First-principles data

r2SCANh gives PbBPO5 (space group P3121) (at 1.5 GPa) a theoretical min. direct gap of 6.061 eV.
PET-MAD-S 1.6 (machine-learned potential) predicts that As1 Be1 P1 Rb4 (space group Cm) has a heat of formation of -0.5 eV/atom.
PBEsol predicts that Bi1 Pt3 Sb2 (space group Cmcm) has a density of states within about 0.4 eV of the Fermi energy of 0.454 states/eV per atom.
HSE06 predicts that BaSiP2O8 (space group C2/m) (-1.6% biaxial strain in the (001) plane) has a unit cell dimension a of 7.839 Å, a unit-cell parameter b of 4.875 Å, a c of 7.730 Å, a ρ_calc of 4.008 g/cm3, an avg. NN distance rNN of 1.637 Å and a shortest Ba nearest-neighbour distance of 2.745 Å.
rev-vdW-DF2 gives ordered W0.5Mo0.5Se0.75Te1.25 (space group Cm) (under an applied pressure of 4 GPa) a mean atomic volume of 22 Å3/atom.
PET-OMat-S (machine-learned potential) predicts that PbZn2SnTe4 (space group Pmmm) has a heat of formation of -0.2 eV/atom.
LDA predicts that epsilon-tantalum nitride (space group P-62m) (remark: doubtful: it includes the strain energy of another functional's geometry) has a relative energy E_rel vs. the WC-type polymorph of -3.300 meV atom⁻¹.
PBEsol gives Hf1 In3 Sc3 Se8 (space group R-3m) a G_Hill of 27.89 GPa, an aggregate Young's modulus Y (VRH) of 67.55 GPa, an elastic stiffness c11 of 84.44 GPa, an elastic stiffness c12 of 20.15 GPa, an elastic stiffness c13 of 19.26 GPa and an elastic stiffness c33 of 66.79 GPa.
r2SCAN gives Na1 O2 Y1 (space group P63/mmc) a mean atomic volume of 17 Å3/atom. As measured, Na1 O2 Y1 (C2/c) has a volume of 13.62 Å³/atom (diffraction).
PBEsol predicts that Mo1 Se6 Ti3 (space group R-3) has a heat of formation of -1.0 eV/atom.
r2SCAN+D3(BJ) gives C4H4As8 (space group P21/c) (under an applied pressure of 6 GPa) a unit cell dimension a of 8.372 Å, a unit-cell parameter b of 5.748 Å, a c of 11.44 Å, a ρ_calc of 4.698 g/cm3, an avg. NN distance rNN of 1.617 Å and a shortest As nearest-neighbour distance of 1.913 Å.
PBEsol+SOC gives VCu3 (space group P63/mmc) a density of states within about 0.2 eV of the Fermi energy of 0.928 states/eV per atom, a largest atomic spin magnetic moment of 1.731 μ_B and a maximum absolute site-resolved orbital moment m_orb of 0.006 μ_B.
MACE-MPA-0 (machine-learned potential) gives L12 niobium trialuminide a G_Hill of 33.94 GPa, an aggregate Young's modulus Y (VRH) of 92.60 GPa, an elastic stiffness c11 of 134.4 GPa, an elastic stiffness c12 of 103.1 GPa, an elastic stiffness c44 of 56.62 GPa and a polycrystalline Poisson's ratio ν (Hill average) of 0.364.
HSE06 gives Ag2 Cd1 Ge1 Se1 Te3 (space group Cm) a heat of formation of -0.3 eV/atom.
MACE-MPA-0 (machine-learned potential) predicts that Ag1 As1 Pd1 Sb1 Sr1 (space group P4/nmm) has a mean atomic volume of 24 Å3/atom.
PET-MAD-S 1.6 (machine-learned potential) predicts that As1 Co4 P3 Se4 (space group Cm) has a G_Hill of 91.57 GPa, an aggregate Young's modulus Y (VRH) of 222.1 GPa, a polycrystalline Poisson's ratio ν (Hill average) of 0.213, a speed of sound (longitudinal, polycrystalline) of 6.202 km/s, a speed of sound (shear waves, polycrystal) of 3.745 km/s and an elastic Debye temperature θD of 497.1 K.
MS1 gives 27H-SiC (space group P3m1) (-0.5% uniaxial strain along [11-20]) a theoretical min. direct gap of 3.504 eV. In the lab, unstrained SiC (cubic, F-43m) shows a smallest direct gap of 6.0 eV (300 K).
GLLB-SC gives γ-TeO2 (space group P212121) a theoretical min. direct gap of 5.284 eV. Experimentally, TeO2 (alpha-TeO2 (paratellurite), P41212) has a smallest direct gap of 3.79 eV (powder, diffuse reflectance spectroscopy).
SCAN+rVV10 predicts that Mo1 O8 V2 (space group C2/m) (remark: doubtful: it includes the strain energy of another functional's geometry) has a heat of formation of -2.3 eV/atom.
HSE06 gives Y2ScInN4 (space group Cmmm) a mean atomic volume of 13 Å3/atom.
HSE06 predicts that Co8 Mo1 Ta1 W2 (space group P3m1) has a theoretical band gap Eg of 0.0 eV.
r2SCAN gives Fe7 Sc1 Zr1 (space group Cm) a magnetization M of 1.7 Bohr magnetons per atom.
HSE12s gives anti-ThCr2Si2-type Gd2BiO2 a density of states within about 0.2 eV of the Fermi energy of 0.108 states/eV per atom, a spin polarisation near the Fermi level of -1.75 % and a largest atomic spin magnetic moment of 6.956 μ_B.
SOGGA predicts that Ca2 Mg1 N1 Zn1 (space group P4/mmm) has a heat of formation of -0.4 eV/atom.